Simulation summary

| compound | symmetry | case | lab value | functional | remark | result |
|---|---|---|---|---|---|---|
| Al4AuRu3 | P4/mmm | - | - | r²SCAN | - | volumetric mass density 9.11 g/cm3; energy above the convex hull of competing phases 33 meV atom⁻¹; cohesive energy 5.28 eV atom⁻¹; DOS at the Fermi level 0.41 per eV per atom |
| (0001) Zn3Pt2Gd surface | P6/mmm | - | - | r²SCAN | - | E_surf 1.48 J/m2 |
| InAg4Li4 | I4/mmm | - | - | r²SCAN | - | formation energy -0.20 eV atom⁻¹ |
| Nb2ZrTe6 | C2/m | - | - | rev-vdW-DF2 | - | volumetric mass density 7.04 g/cm3; energy above the convex hull of competing phases 39 meV atom⁻¹; DOS at the Fermi level 0.71 per eV per atom |
| Y3Bi2Te | Immm | - | - | r2SCAN+rVV10 | - | volume 30.4 A^3/atom |
| Nd5Te6 | C2/m | - | - | r²SCAN | 4f moments left out | net spin moment 0.00 μ_B/atom |
| alpha-strontium carbodiimide | - | - | - | HSE | - | calculated minimum vertical gap between the valence and conduction bands 5.43 eV; calculated band gap with SOC 4.80 eV; volumetric mass density 3.16 g/cm3; energy above the convex hull of competing phases 5 meV atom⁻¹ |
| Sr3Bi2Se6 | R-3m | - | - | r2SCAN+rVV10 | - | bulk elastic modulus 39 GPa |
| strontium metasilicate | Pm-3m | gallium replacing silicon (GaSi) | - | the study of a defect (r2SCAN, against HSE06's band edges, with one trapped carrier's self-interaction removed) | - | E_f(defect) at EF = (EV + EC)/2 for the most favorable chemical potentials -1.22 eV |
| hafnium triselenide | P21/m | - | - | r²SCAN | - | high-frequency dielectric constant ε∞ (r2SCAN) 9.27 |
| alpha-ThSi2-type lanthanum digermanide | I41/amd | - | - | r²SCAN | - | net spin moment 0.00 μ_B/atom |
| Rh2Mo | Pnma | - | - | r²SCAN | - | volume 14.2 A^3/atom |
| Zn2TiO4 | I-42d | - | Zn2TiO4 (P4322): volume = 10.81 Å³/atom (diffraction) | r²SCAN | - | volume 12.5 A^3/atom |
| Ga3In2P3S3 | Pmm2 | - | - | r²SCAN | - | volumetric mass density 4.08 g/cm3; energy above the convex hull of competing phases 32 meV atom⁻¹; cohesive energy 3.54 eV atom⁻¹ |
| NiBiO4 | I41md | - | - | r2SCAN+U+rVV10 | - | volume 11.6 A^3/atom |
| Hf4NiGe4 | C2/m | - | - | r²SCAN | - | volume 17.1 A^3/atom |
| (211) copper strontium tin selenide surface | I-4 | - | - | r²SCAN | may be polar | E_surf 0.32 J/m2 |
| (101) Sn2Zr6O surface | P4/mnc | - | - | r²SCAN | - | E_surf 1.36 J/m2 |
| (0001) tin hexathiohypodiphosphate surface | R-3 | - | - | r2SCAN+rVV10 | - | electron affinity χ from a semilocal functional 4.09 eV; ionisation energy I at the semilocal level 5.71 eV |
| Cr3Zn4P8O28Te | P1 | - | - | r2SCAN+U | - | G 34 GPa; E-modulus 85 GPa |
| (10-12) Nb5N6 surface | P63/mcm | - | - | RPBE | - | adsorption energy of atomic carbon at the GGA-RPBE level 2.39 eV |
| Sc2GeN | P63/mmc | - | - | GGA-PBEsol | - | net spin moment 0.00 μ_B/atom |
| Nb4AlSb2 | I4/mcm | - | - | r²SCAN | - | bulk elastic modulus 127 GPa |
| Ta3YN6 | P21/m | - | - | r2SCAN+rVV10 | - | volumetric mass density 10.54 g/cm3; energy above the convex hull of competing phases 49 meV atom⁻¹; cohesive energy 7.27 eV atom⁻¹ |
| In3Se | R-3m | - | - | r2SCAN+rVV10 | - | bulk elastic modulus 42 GPa |
| TiAlLiO4 | Imma | - | - | r²SCAN | - | high-frequency dielectric constant ε∞ (r2SCAN) 3.93 |
| Pm4TlTe3 | Cmmm | - | - | r2SCAN+rVV10 | 4f moments left out | net spin moment 0.00 μ_B/atom |
| GaSc3O6 | R-3 | - | - | r2SCAN+rVV10 | - | volume 11.3 A^3/atom |
| AlCd2BiO6 | P21/c | hydrogen in an interstitial position (H(i)) | - | a hydrogen-like model (on r2SCAN+rVV10's band mass) | a hydrogen-like estimate | interstitial H donor level below the CBM (HSE06) 0.01 eV; depth of the deepest CTL from the closest band edge (HSE06 hybrid functional) 0.01 eV |
| Y2Pt | Pnma | (210) surface | - | r²SCAN | on (210), C next to Y, H to Pt and Y | r2SCAN CH4(g) dissociative chemisorption barrier 0.624 eV; kinetic barrier to dissociation of surface-bound CH4 with the r2SCAN meta-GGA 0.87 eV; TS energy for CH4 bond scission calculated with the r2SCAN meta-GGA 0.62 eV; r2SCAN energy of CH4 fragments coadsorbed on neighboring sites -0.44 eV |
| FeCu16Y7O32 | C2 | - | - | r2SCAN+U | - | volume 10.7 A^3/atom |
| ReIn36Te18Se17 | P3m1 | - | - | HSE | - | calculated energy gap 0.87 eV |